Simulation summary

1. Cs₂PdC₂ (#164): r2SCAN+D3(BJ)-ATM C33 211.3 GPa, C44 4.37 GPa, ν_VRH 0.330
2. Ga₂TeSe (#156): rev-vdW-DF2 C33 30.55 GPa, C44 10.23 GPa, ν_VRH 0.235
3. LiI (P63mc): PBEsol C33 23.56 GPa, C44 4.32 GPa, ν_VRH 0.368, v_L (polycrystal) 2.513 km s⁻¹, isotropic aggregate V_S 1.148 km s⁻¹, elastic Debye temperature θ_D 121.6 K; vs observed: LiI (Fm-3m): longitudinal speed of sound 2.85 km/s (298 K), transverse speed of sound 1.608 km/s (isotropic speed); LiI (NaCl structure, Fm-3m): Poisson's ratio 0.262 (polycrystal, 298 K, Voigt-Reuss-Hill average of single-crystal constants, from single-crystal elastic constants); LiI (rock salt, Fm-3m): Debye temperature 179.8 K (single crystal, 295 K, from elastic constants, from Hill average velocities, ultrasonic pulse)
4. gray selenium (Se): r2SCAN+rVV10 C33 90.58 GPa, C44 22.20 GPa, ν_VRH 0.271; vs observed: C33 74.1 GPa, C44 14.9 GPa (hexagonal, single crystal, 300 K), Poisson's ratio 0.27
5. 3R-silver indium oxide: PBEsol C33 316.9 GPa, C44 11.56 GPa
6. barium dichloride (#189): PBEsol C33 54.47 GPa, C44 17.46 GPa
7. WMoTe₄ (#187): r2SCAN+rVV10 C33 43.95 GPa, C44 18.67 GPa, ν_VRH 0.192
8. CdI2-type magnesium dibromide: PBEsol+D3 C33 33.57 GPa, C44 9.56 GPa, ν_VRH 0.253
9. face-centered tetragonal indium metal: PBEsol C33 50.01 GPa, C44 13.23 GPa; vs observed: C33 44.4 GPa (single crystal, 293 K), C44 6.52 GPa (tetragonal, single crystal)
10. HfZrAs₃Se (#99): LDA C33 251.0 GPa, C44 68.16 GPa
11. MgCd₂Se₃ (#186): AM05 C33 74.28 GPa, C44 13.49 GPa, ν_VRH 0.357, v_L (polycrystal) 3.782 km s⁻¹, isotropic aggregate V_S 1.783 km s⁻¹, elastic Debye temperature θ_D 195.8 K
12. Mg₂PCl (#156): PBE C33 98.13 GPa, C44 6.68 GPa, ν_VRH 0.363, v_L (polycrystal) 5.614 km s⁻¹, isotropic aggregate V_S 2.603 km s⁻¹, elastic Debye temperature θ_D 311.4 K
13. In₂AlP₃ (#119), in the In₂AlAs₃ lattice: PBEsol C33 74.21 GPa, C44 42.21 GPa, ν_VRH 0.186, v_L (polycrystal) 4.904 km s⁻¹, isotropic aggregate V_S 3.046 km s⁻¹, elastic Debye temperature θ_D 336.1 K
14. wurtzite InP (P63mc): PBEsol C33 130.1 GPa, C44 26.53 GPa
15. 1T-SnSSe: optB88-vdW C33 30.42 GPa, C44 10.17 GPa
16. CuAsPCl (#156): PBE+D3(BJ) C33 57.52 GPa, C44 13.59 GPa, ν_VRH 0.334
17. AgAlTe2 (I-42d): PBE C33 64.29 GPa, C44 24.21 GPa, ν_VRH 0.346, v_L (polycrystal) 3.811 km s⁻¹, isotropic aggregate V_S 1.847 km s⁻¹, elastic Debye temperature θ_D 195.7 K
18. 2H-stannic sulfide (#164): PBE+D3(BJ) C33 30.09 GPa, C44 11.24 GPa, ν_VRH 0.232; vs observed: C33 39 GPa (2H (also labelled 1T), trigonal berndtite, single crystal, 295 K, rho*v_L^2 from time-domain Brillouin scattering velocity)
19. TaTi₃S₈ (#164): GFN1-xTB (tight binding) (remark: doubtful: it relaxed to a cell whose proportions differ from the given one's by over 8%) C33 83.37 GPa, C44 6.31 GPa
20. Ba2TiZrO6 (P4/mmm): PBEsol C33 324.5 GPa, C44 99.42 GPa, ν_VRH 0.242, v_L (polycrystal) 7.056 km s⁻¹, isotropic aggregate V_S 4.118 km s⁻¹, elastic Debye temperature θ_D 569.4 K
21. indium(II) sulfide (#194), in the InSe lattice: rev-vdW-DF2 C33 4.22 GPa, C44 5.17 GPa, ν_VRH 0.113
22. CdI2-type platinum(IV) selenide: PBE+D3(BJ) C33 62.02 GPa, C44 45.94 GPa; vs observed: PtSe2 (layered, P-3m1): C33 31.8 GPa (film, low-frequency Raman and coherent phonon spectroscopy)
23. Zn₂STe (#160): PBE C33 105.1 GPa, C44 22.35 GPa, ν_VRH 0.289, v_L (polycrystal) 4.223 km s⁻¹, isotropic aggregate V_S 2.301 km s⁻¹, elastic Debye temperature θ_D 262.3 K
24. Cu₃AuCl₄ (#139): GFN1-xTB (tight binding) C33 113.8 GPa, C44 11.31 GPa, ν_VRH 0.410, v_L (polycrystal) 4.053 km s⁻¹, isotropic aggregate V_S 1.584 km s⁻¹, elastic Debye temperature θ_D 203.3 K
25. CsYF₄ (#166): PBEsol C33 93.79 GPa, C44 25.60 GPa, ν_VRH 0.300, v_L (polycrystal) 4.362 km s⁻¹, isotropic aggregate V_S 2.331 km s⁻¹, elastic Debye temperature θ_D 296.0 K
26. iodargyrite (silver monoiodide): GFN1-xTB (tight binding) C33 62.22 GPa, C44 7.94 GPa, ν_VRH 0.395, v_L (polycrystal) 3.164 km s⁻¹, isotropic aggregate V_S 1.317 km s⁻¹, elastic Debye temperature θ_D 134.3 K; vs observed: C33 35.4 GPa (β, single crystal, 298 K, constant electric field), C44 3.73 GPa (β, single crystal, 298 K, constant electric field), Poisson's ratio 0.4 (β), Debye temperature 116 K (β, single crystal); AgI (phase not stated): longitudinal speed of sound 2.29 km/s (298 K), transverse speed of sound 0.88 km/s (298 K)
27. TaW₂MoS₈ (#156): GFN1-xTB (tight binding) C33 87.38 GPa, C44 6.49 GPa, ν_VRH 0.302
28. CdZnS₂ (#115): LDA C33 101.9 GPa, C44 36.92 GPa, ν_VRH 0.347, v_L (polycrystal) 4.840 km s⁻¹, isotropic aggregate V_S 2.340 km s⁻¹, elastic Debye temperature θ_D 284.0 K
29. ScInN2 (R-3m): vdW-DF-cx C33 347.3 GPa, C44 86.74 GPa, ν_VRH 0.257, v_L (polycrystal) 7.219 km s⁻¹, isotropic aggregate V_S 4.127 km s⁻¹, elastic Debye temperature θ_D 594.6 K
30. Cd₃ZnS₃Se (#160): PBE C33 92.91 GPa, C44 17.54 GPa
31. Sr3Al3Si2TaO14 (P321): PBEsol C33 204.9 GPa, C44 60.05 GPa, ν_VRH 0.284, v_L (polycrystal) 6.140 km s⁻¹, isotropic aggregate V_S 3.373 km s⁻¹, elastic Debye temperature θ_D 480.2 K
32. ZrMoS₄ (#187): GFN1-xTB (tight binding) (remark: doubtful: it relaxed to a cell whose proportions differ from the given one's by over 8%) C33 75.89 GPa, C44 7.26 GPa, ν_VRH 0.331